{"compound": "6H-SiC", "space_group": "P6₃mc", "system": "started as P63mc (form 1)", "measured": "volume 10.36 Å³/atom (6-layer polytype, diffraction)", "method": "r2SCAN", "volume per atom [Å^3/atom]": 10.3}